Compound; Symmetry; System; Theory; Remark; Result; experiment
B3 ZnO; -; -1.2% biaxial strain in the (001) plane; PET-OMat-S+D3(BJ) (machine-learned potential); -; "min. optical phonon freq. at Γ (imag. as negative) 377.2 cm⁻¹; directionally averaged lattice thermal conductivity κL at 300 K 54.38 W/(m K); lattice thermal conductivity κ⊥ (normal to c) at 300 K 52.38 W/(m K); κL,c(300 K) 58.37 W/(m K); mean κ_lat of the monoisotopic crystal at T = 300 K 60.91 W/(m K)"; "unstrained ZnO (P63mc): thermal conductivity 54 W/(m K) (300 K, handbook value), thermal conductivity 54 W/(m K) (single crystal, along c, 300 K); unstrained ZnO (wurtzite, P63mc): thermal conductivity 60 W/(m K) (in the basal plane)"
TiTaW2; P4mm, tetragonal; -; optB88-vdW; -; volume 16.6 Å³ per atom; -
Cu3Sn; Fm-3m, cubic; on the lattice of Cu3Al; DFT-r2SCAN; -; "average nearest-neighbour interatomic distance 2.504 Å; average of the 8 shortest interatomic distances from the Sn site 2.504 Å"; -
Al2Cu; P-3m1, trigonal; -; DFT-PBEsol; -; "near-Fermi-level density of states (DOS, window half-width ≈ 0.2 eV) 0.269 states/eV per atom; average electron speed at the Fermi level 9.385 10⁵ m/s; Voigt–Reuss–Hill shear modulus 56.24 GPa; Hill-averaged Young's modulus 143.1 GPa; second-order elastic constant C11 149.0 GPa; second-order elastic constant C12 60.06 GPa"; Al2Cu (I4/mcm): shear modulus 41.4 GPa (4.2 K, ultrasonic pulse-echo), Young's modulus 103 GPa
ZnSe; -; at 1 GPa; PET-OMat-S (machine-learned potential); -; "directionally averaged lattice thermal conductivity κL at 300 K 17.48 W/(m K); mean κ_lat of the monoisotopic crystal at T = 300 K 18.39 W/(m K)"; ZnSe (F-43m) at ambient pressure: thermal conductivity 0.19 W/(cm K) (300 K, lattice part)
K2Te; Fm-3m, cubic; -; GLLB-SC; -; average electron effective mass 0.37 m₀; -
ordered Ga0.5Al0.5N; P4/mmm, tetragonal; -2% uniaxial strain along [001]; DFT-r2SCAN; -; "ΔE vs. the undeformed cell 3.672 meV atom⁻¹; uniaxial stress (tension positive) -6.668 GPa"; -
T2-MgAl2C2; P-3m1, trigonal; +0.8% biaxial strain in the (11-20) plane; DFT-HSE06; -; theoretical minimum direct band gap 3.944 eV; -
TaW3; Pm-3m, cubic; -; revPBE; -; "near-Fermi-level density of states (DOS, window half-width ≈ 0.2 eV) 1.362 states/eV per atom; average electron speed at the Fermi level 3.551 10⁵ m/s"; -
Hf2Au; I4/mmm, tetragonal; -; DFT-PBEsol; -; intrinsic resistivity at 300 K 27.5 μΩ·cm; -
β-SrCN2; -; -1.6% biaxial strain in the (0001) plane; DFT-PBEsol; without LO-TO splitting; highest-frequency Γ mode without LO–TO splitting 2056 cm⁻¹; -
ordered Ga0.5Al0.5P; P-4m2, tetragonal; -; AM05; -; hole conductivity effective mass (directional harmonic mean) 0.270 m₀; -
NaTaN2; R-3m, rhombohedral; -; DFT-PBEsol; -; volume 11.8 Å³ per atom; -
rock-salt NbC; Fm-3m, cubic; +1.5% uniaxial strain along [001]; DFT-PBEsol; -; "density 7.826 g/cm3; average nearest-neighbour interatomic distance 2.220 Å; minimum distance from Nb to its nearest neighbors 2.220 Å; longest Nb–X distance (X = first-shell neighbor) 2.258 Å; average strain perpendicular to the loading direction -0.218 %"; unstrained NbC (cubic, Fm-3m): density 7.82 g/cm³ (theoretical (fully dense))
φ-AgIn2; I4/mcm, tetragonal; +0.5% biaxial strain in the (001) plane; AM05; -; near-Fermi-level density of states (DOS, window half-width ≈ 0.2 eV) 0.396 states/eV per atom; -
bcc V; -; at 16 GPa; revPBE; -; "near-Fermi-level density of states (DOS, window half-width ≈ 0.2 eV) 1.580 states/eV per atom; average electron speed at the Fermi level 4.423 10⁵ m/s; ħω_p (directional average) 9.052 eV; direction-averaged resistivity scaling figure of merit (ρ0λ) 3.155 10⁻¹⁶ Ω m²"; V (Im-3m) at ambient pressure: plasma energy 4.92 eV (from infrared Drude fit, optical)
HfWC; P3m1, trigonal; -; SevenNet-0 (machine-learned potential); -; "Voigt–Reuss–Hill shear modulus 75.65 GPa; Hill-averaged Young's modulus 206.1 GPa; second-order elastic constant C11 345.3 GPa; second-order elastic constant C12 174.8 GPa; second-order elastic constant C13 199.1 GPa; second-order elastic constant C33 422.6 GPa"; -
B4 MgS; -; -; DFT-r2SCAN; -; volume 22.7 Å³ per atom; MgS (Fm-3m): volume 17.61 Å³/atom (diffraction)
LaNi2B2C; I4/mmm, tetragonal; -; PET-OMAD-S (machine-learned potential); -; bulk modulus 162 GPa; -
Al2NP; P-4m2; -; DFT-PBEsol; -; "near-Fermi-level density of states (DOS, window half-width ≈ 0.2 eV) 0.103 states/eV per atom; Voigt–Reuss–Hill shear modulus 59.36 GPa; Hill-averaged Young's modulus 153.7 GPa; second-order elastic constant C11 196.8 GPa; second-order elastic constant C12 80.70 GPa; second-order elastic constant C13 101.7 GPa"; -
SrZn2Sb2; P-3m1, trigonal; +3% biaxial strain in the (0001) plane; PET-OMAD-S (machine-learned potential); -; "ΔE vs. the undeformed cell 11.86 meV atom⁻¹; mean biaxial stress (tension positive) 2.225 GPa"; -
Ca3BN3; P4/mmm, tetragonal; -2.4% biaxial strain in the (001) plane; MS2; -; "ΔE vs. the undeformed cell 11.62 meV atom⁻¹; mean biaxial stress (tension positive) -5.202 GPa"; -
HfWNb2N4; P-6m2, hexagonal; -; DFT-PBEsol; without LO-TO splitting; highest-frequency Γ mode without LO–TO splitting 653 cm⁻¹; -
Ti2NbCN2; I4mm, tetragonal; -; DFT-PBEsol; -; "near-Fermi-level density of states (DOS, window half-width ≈ 0.2 eV) 0.318 states/eV per atom; Voigt–Reuss–Hill shear modulus 191.0 GPa; Hill-averaged Young's modulus 471.8 GPa; second-order elastic constant C11 545.4 GPa; second-order elastic constant C12 254.8 GPa; second-order elastic constant C13 119.5 GPa"; -